Computed values

Ca1 F1 Se1 (C2/m) by PBEsol (remark: without LO-TO splitting) => highest-frequency Γ mode without LO–TO splitting 345 cm^-1
Ba1 Lu2 O6 Sr2 (I4/mmm) by SCAN+rVV10 (remark: doubtful: it includes the strain energy of another functional's geometry) => ΔE_f -3.35 eV atom⁻¹
Ga4NP2As (Cm) by HSE06 => calculated energy gap 0.46 eV
Mn1 Pd9 Ta2 (I4/mmm), -2.4% strain applied along the [100] axis by HSE06 (remark: not the ground state) => volume 14.9 Å³ per atom
ZrSPo (Pnma), +3% uniaxial strain along [100], other dimensions held by r²SCAN+D3(BJ) => calculated energy gap 0.00 eV
GeS2 (germanium disulphide) (I-42d) by r2SCAN => volume 24.2 Å³ per atom; vs expt.: volume 22.88 Å³/atom (diffraction)
As4 In7 P1 Sb2 (R3m) by LDA (remark: doubtful: it includes the strain energy of another functional's geometry) => ΔE_f -0.15 eV atom⁻¹
AgCuInGaSe4 (I-4), +2% biaxial strain in the (100) plane by HSE06 => calculated energy gap 1.04 eV
Ge3 O8 Pb1 (C2/m), -1.6% strain applied along the [010] axis by PBEsol => hole effective mass m_h* harmonically averaged over directions 1.464 m0, E(ε) − E(0) 2.864 meV per atom, applied uniaxial stress (σ > 0 for tension) -5.412 GPa
GdAgOSe (P4/nmm) by r2SCAN => volume 18.6 Å³ per atom
Al1 N1 Ti2 (P6_3/mmc), -1.6% strain applied along the [0001] axis by r2SCAN => length of lattice vector a 2.992 Å, lattice constant c 13.39 Å, calculated density 4.372 g/cm³, average nearest-neighbor distance 2.257 Å, shortest Ti–neighbor distance in the first coordination shell 2.079 Å, longest Ti bond length in the first coordination shell 2.079 Å; vs expt.: unstrained Al1 N1 Ti2 (P63/mmc): a = 2.999, c = 13.65 Å, density 4.31 g/cm³ (ceramic)
Hf3 S8 Zr1 (Pmmm) by r2SCAN => calculated density 6.124 g/cm³, average nearest-neighbor distance 2.654 Å, length of lattice vector a 4.541 Å, b lattice parameter 6.226 Å, lattice constant c 8.471 Å, average nearest-neighbor distance at the 4-coordinate S site 2.692 Å
Sn2Re2STe7 (P3m1) by rVV10 => volume 29.3 Å³ per atom
Cd1 Pb4 S3 Se2 (R3m), (11-20) biaxial strain, ε = +0.75% by SevenNet-l3i5 (machine-learned potential) => E(ε) − E(0) 0.517 meV per atom, average in-plane stress (tensile positive) 0.390 GPa
Ta5Ni (C2/m) by r2SCAN => minimum Ni–neighbor distance d_min 2.759 Å
Ag2 Hg1 S2 Se2 Si1 (Fmm2) by r2SCAN => length of lattice vector a 8.010 Å, b lattice parameter 8.199 Å, lattice constant c 11.76 Å, calculated density 5.733 g/cm³, average nearest-neighbor distance 2.335 Å
anatase TiO2 (I41/amd) by PBEsol => volume 11.3 Å³ per atom; vs expt.: volume 11.36 Å³/atom (diffraction)
Cd2HgS2Te (Imm2) by MACE-MPA-0 (machine-learned potential) => ΔE_f -0.43 eV atom⁻¹
Na2SiMoN4 (I-4), +4.5% biaxial strain in the (001) plane, other dimensions held by HSE06 => calculated energy gap 3.38 eV
S4 Se1 Te1 Ti3 (P3m1), P = 2 GPa by LAK => average DOS within approximately ±0.2 eV of the Fermi level 0.312 states/eV per atom
Sc2O3 (scandium sesquioxide) (Pbca), (100) biaxial strain, ε = +2.4% by PBEsol (remark: doubtful) => hole effective mass m_h* harmonically averaged over directions 1.378 m0
Cu3 S4 Zr1 (P-43m), (001) biaxial strain, ε = -1% by rev-vdW-DF2 => average DOS within approximately ±0.2 eV of the Fermi level 1.015 states/eV per atom
Zr3TiTa2Ge4 (Amm2) by HISS+SOC => calculated energy gap 0.00 eV
GeH3Cl (monochlorogermane) (Cmc2_1), (001) biaxial strain, ε = -2% by HSE06+D3 => calculated lowest direct bandgap 6.248 eV, E(ε) − E(0) 0.573 meV per atom, average in-plane stress (tensile positive) -0.247 GPa
Au2 Ga1 Pd1 Zr8 (P422) by PET-OMat-S (machine-learned potential) => G_VRH 21.51 GPa, Young's modulus (Voigt–Reuss–Hill average) 60.69 GPa, stiffness matrix element C11 154.1 GPa, stiffness matrix element C12 101.6 GPa, stiffness matrix element C13 84.46 GPa, stiffness matrix element C33 171.1 GPa
LiCaLuF6 (P3), +1.6% uniaxial strain along [1-100] by SG4 (remark: doubtful) => hole effective mass m_h* harmonically averaged over directions 8.658 m0
Cs1 P1 Zn1 (P-6m2), -2.4% strain applied along the [1-100] axis by PET-OMAD-S (machine-learned potential) => volume 26.9 Å³ per atom
Al4 As1 P2 Sb1 (P3m1) by PBEsol (remark: doubtful) => electron effective mass m* 0.36 m0
TiCo (Pm-3m), -2.4% uniaxial strain along [111] by PBEsol => length of lattice vector a 2.929 Å, calculated density 7.065 g/cm³, average nearest-neighbor distance 2.481 Å, shortest Ti–neighbor distance in the first coordination shell 2.481 Å, longest Ti bond length in the first coordination shell 2.554 Å, mean transverse strain ε_trans 0.831 %; vs expt.: unstrained TiCo (Pm-3m): a = 2.986 Å (powder, X-ray diffraction)
Fe2 Hf1 Pd9 (P4/mmm) by PBEsol (remark: without LO-TO splitting) => highest-frequency Γ mode without LO–TO splitting 216 cm^-1
O12 Sc6 W1 (R-3), (0001) biaxial strain, ε = -2.4% by PET-OMAD-S+D3(BJ) (machine-learned potential) => E(ε) − E(0) 14.18 meV per atom, average in-plane stress (tensile positive) -8.991 GPa
Ag1 Co1 Cu1 Pt1 (Pmm2) by r2SCAN => average DOS within approximately ±0.2 eV of the Fermi level 0.539 states/eV per atom, ⟨v_F⟩ 4.876 10⁵ m/s, spin polarization ratio near the Fermi energy -43.70 %, G_VRH 46.39 GPa, Young's modulus (Voigt–Reuss–Hill average) 127.4 GPa, largest single-site spin moment (m_max) 2.188 μ_B